Computed values

Calculations on CaZn2AsP (P3m1) with DFT-PBE yield a unit cell dimension a of 4.118 Å, a c of 6.939 Å, a density of 4.510 g/cc, a mean nearest-neighbour (NN) spacing of 2.589 Å and a mean P–neighbor distance (4 nearest neighbors) of 2.487 Å. With DFT (r2SCAN), we obtain for TiNbAlC (P-3m1) a unit cell dimension a of 3.078 Å and a c of 13.86 Å. With PBE+D3(BJ), we obtain for P_Se (site 2 of 3) in ordered GaSe0.75S0.25 (P3m1) (1 in every 12 substituted) a unit cell dimension a of 3.742 Å, a c of 15.46 Å, a mean distance between the dopant and its 3 nearest neighbours of 2.313 Å and a volumetric strain based on volume per atom of -1.323 %. With DFT-PBEsol, we obtain for Au_Co (site 4 of 4) in ordered CoGe0.125Si0.875 (R3) (1 in every 16 substituted) a unit cell dimension a of 6.273 Å, a c of 15.52 Å, a mean distance between the dopant and its 13 nearest neighbours of 2.624 Å and a volumetric strain based on volume per atom of 2.774 %. With DFT-PBEsol, we obtain for a film with its surfaces parallel to the (11-20) planes of TaN (~9 Å thick) a unit cell dimension a of 2.871 Å, a unit cell dimension b of 5.064 Å, a mean nearest-neighbour (NN) spacing of 2.144 Å and a geometric thickness (center to center of the outermost atoms) of 7.146 Å. With DFT-PBE, we obtain for VCoNiSi6 (I4mm) a unit cell dimension a of 3.622 Å, a c of 18.85 Å, a density of 4.527 g/cc, a mean nearest-neighbour (NN) spacing of 2.342 Å and a shortest interatomic contact of 2.281 Å. Calculations on Bi2Se3 (Pnma) with PBE+D3(BJ) yield a unit cell dimension a of 11.65 Å, a unit cell dimension b of 4.119 Å and a c of 11.43 Å. In the lab, it shows a = 11.83, b = 4.09, c = 11.62 Å (diffraction, on the paper's own axes). Calculations on Ti7PtSi8 (Pm) with DFT-PBE yield a unit cell dimension a of 6.487 Å, a unit cell dimension b of 3.688 Å and a c of 9.967 Å. Calculations on Pt2Si3 (P6_3/mmc) with DFT-PBEsol yield a unit cell dimension a of 3.904 Å and a c of 11.97 Å. Experiment gives Pt2Si3 (P63/mmc) a = 3.841, c = 11.924 Å (film, X-ray diffraction). With DFT-PBEsol, we obtain for Sn_Ge (site 1 of 2) in R8 Ge (R-3) (Sn doping level: 3.12%) a unit cell dimension a of 9.915 Å, a c of 5.881 Å, a mean distance between the dopant and its 4 nearest neighbours of 2.647 Å and a volumetric strain based on volume per atom of 1.378 %. Calculations on Ge substituting for P (site 1 of 3) in Ga4Al2N3P3 (P3m1) (1 in 9) with DFT-PBE yield a unit cell dimension a of 3.509 Å, a c of 17.67 Å, a mean distance between the dopant and its 4 nearest neighbours of 2.350 Å and a volumetric strain based on volume per atom of 0.328 %. With DFT-PBEsol, we obtain for GaSb (I-4m2) a unit cell dimension a of 5.440 Å, a c of 3.085 Å, a density of 6.966 g/cc, a mean nearest-neighbour (NN) spacing of 2.827 Å and a shortest interatomic contact of 2.827 Å. Experiment gives GaSb (F-43m) a density of 5.619 g/cm³ (single crystal, 293 K).